crystal	space group	case	functional	remark	result	experiment
orthorhombic Ru₂Cl₅I	#38	neutral chlorine monovacancy (site 1 of 3), cell size N_atoms = 32	rVV10	-	density of electronic states g(E) within roughly 0.4 eV on either side of the Fermi level 0.787 states/eV per atom	-
rhombohedral Fe₃CoNi₃	#160	-	MACE-MPA-0 (machine-learned potential)	-	C44 61.56 GPa; Poisson's ratio (Hill) 0.324; longitudinal sound speed in the polycrystalline material 5.671 km/s; transverse elastic wave velocity in the polycrystal 2.895 km/s; ΘD (elastic) 429.0 K	-
Sr6AuN	C2/m	neutral Sr vacancy (9-fold site), 32-atom cell, from the pure elements	rev-vdW-DF2	doubtful: it includes the strain energy of another functional's geometry	formation enthalpy 1.4 eV	-
SrHf3As4	P63/mmc	Zr substituting for Hf (site 2 of 2), 1 in 18	r2SCAN	-	length of lattice vector a 3.909 Å; c lattice constant 26.55 Å; avg. dopant–NN distance (6 neighbors) 2.741 Å; change in cell volume per atom 0.131 %	-
Ti2TaNbC4	P4mm	Hf substituting for Ti (site 1 of 2), 1 in 8	PBEsol	-	substitution energy E_sub 0.1 eV	-
Sr3SiO	Pnma	(001) surface, 14.1 Å film	AM05	-	ionization potential (IP) 0.5 eV	-
rhombohedral CaYSeS	#160	(11-20) slab, 7.9 Å thin film	LDA	doubtful: it includes the strain energy of another functional's geometry	surface energy γ 1.2 J/m2	-
Co4NiCu	P-6	Zn substituting for Cu, 1 in 6	r2SCAN	-	density of electronic states g(E) within roughly 0.4 eV on either side of the Fermi level 0.815 states/eV per atom; electron spin polarization in an energy window around EF -65.67 %; largest atomic spin magnetic moment 1.906 μB	-
trigonal NbS	#156	yttrium replacing niobium, 1 in every 18 substituted	GFN1-xTB (tight binding)	-	density of electronic states g(E) within roughly 0.4 eV on either side of the Fermi level 1.648 states/eV per atom	-
rhombohedral MgSnC₂O₆	#148	neutral oxygen monovacancy, 40-site supercell, all Δμ = 0 relative to the elemental phases	HSE06	-	formation enthalpy 4.6 eV	-
Na2Te3Mo3O16	C2	neutral Na interstitial, 24-atom cell	HSE06	-	theoretical largest gap near EF 2.263 eV; theoretical energy gap between occupied and unoccupied states 1.516 eV; net spin magnetisation per cell 1 μB	undoped Na2Te3Mo3O16 (C2): band gap 2.95 eV
La2Ir4Sn3Sb	P-4m2	neutral O interstitial, 30-atom cell	PBEsol	-	density of electronic states g(E) within roughly 0.4 eV on either side of the Fermi level 0.464 states/eV per atom	-
Hf3AuN	R-3m	C substituting for N, 1 in 7	MACE-MPA-0 (machine-learned potential)	-	substitution energy E_sub 2.1 eV	-
cubic V₃Ni	#223	antimony replacing nickel, 1 in every 8 substituted	r2SCAN+rVV10	-	substitution energy E_sub 0.4 eV	-
monoclinic Cd₂TaNbO₇	#8	-	HSE06	doubtful: it includes the strain energy of another functional's geometry	ΔE_mix vs. C2/m Cd₂Nb₂O₇ and C2/m Cd₂Ta₂O₇ -0.157 meV per atom	-
rhombohedral Y₄Zn₃Al	#166	magnesium replacing zinc (site 2 of 2), 16.7% Mg substitution	r2SCAN	-	density of electronic states g(E) within roughly 0.4 eV on either side of the Fermi level 0.688 states/eV per atom	-
triclinic Ag₂PdSnF₈	#2	(110) slab, 11.2 Å thin film	HSE06	-	electron affinity (EA) 4.9 eV	-
orthorhombic MgV₂O₅	#63	-	HSE06	-	magnetic moment per atom 0.2 μB/atom	-
trigonal Rb₃KNa₂Bi₂	#156	neutral bismuth monovacancy (site 2 of 2), 32-site supercell, all Δμ = 0 relative to the elemental phases	optB88-vdW	doubtful: it includes the strain energy of another functional's geometry	formation enthalpy 2.7 eV	-
tetragonal Sr₂Ag₂NiO₂Se₂	#139	(100) slab, 4.0 Å thin film	HISS	-	magnetic moment per atom 0.2 μB/atom	-
orthorhombic Sc₅Ge₂Te₂	#64	silicon replacing germanium, 1 in every 8 substituted	r2SCAN+SOC	doubtful: it includes the strain energy of another functional's geometry	substitution energy E_sub 0.2 eV	-
rhombohedral BiAlO₃	#161	vanadium replacing bismuth, 1 in every 8 substituted	r2SCAN+rVV10	-	theoretical largest gap near EF 2.041 eV	-
monoclinic W₂S₃Te	#12	sheet, 1-layer slab	GW (G0W0 from r2SCAN)	-	theoretical min. direct gap 2.529 eV	-
cubic Y₆In₂O	#225	neutral oxygen self-interstitial, 36-site supercell, all Δμ = 0 relative to the elemental phases	LDA	doubtful: it includes the strain energy of another functional's geometry	formation enthalpy -7.1 eV	-
cubic ZrB₁₂	#225	(001) slab, 11.0 Å thin film	optB88-vdW	-	WF 5.4 eV	-
rhombohedral RuNiCu₂	#160	(11-20) slab, 5.1 Å thin film	HSE03	doubtful: the cells may be in different spin or electronic states, so their differences needn't come from the stated change	density of electronic states g(E) within roughly 0.2 eV on either side of the Fermi level 0.518 states/eV per atom	-
Sr6SeTe5	C2/m	(010) surface, 20.8 Å film	PBEsol	-	theoretical min. direct gap 1.345 eV	-
monoclinic Sn₂GeSi	#6	neutral tin self-interstitial, cell size N_atoms = 24	PBEsol	-	density of electronic states g(E) within roughly 0.4 eV on either side of the Fermi level 0.214 states/eV per atom	-
monoclinic Y₂Sc₄InN₇	#12	neutral nitrogen monovacancy (next to 5 Sc and 1 Y), 42-site supercell, all Δμ = 0 relative to the elemental phases	SevenNet-0 (machine-learned potential)	-	formation enthalpy 4.0 eV	-
WC-type HfS	-	(11-20) slab, 10.1 Å thin film	r2SCAN+SOC	-	density of electronic states g(E) within roughly 0.2 eV on either side of the Fermi level 0.624 states/eV per atom	-
hexagonal SnZnSe₂	#186	-	rVV10	-	hole effective mass (harmonic mean over directions) 0.366 m_e; Voigt–Reuss–Hill shear modulus 11.29 GPa; Young's modulus E in the Hill approximation 29.82 GPa; C11 64.31 GPa; C12 24.27 GPa	-
Co2VSiGe	Cmcm	-	r2SCAN+rVV10	doubtful: it includes the strain energy of another functional's geometry	ΔE_mix vs. I4/mmm Co₂VSi₂ and I4/mmm Co₂VGe₂ 0.856 meV per atom	-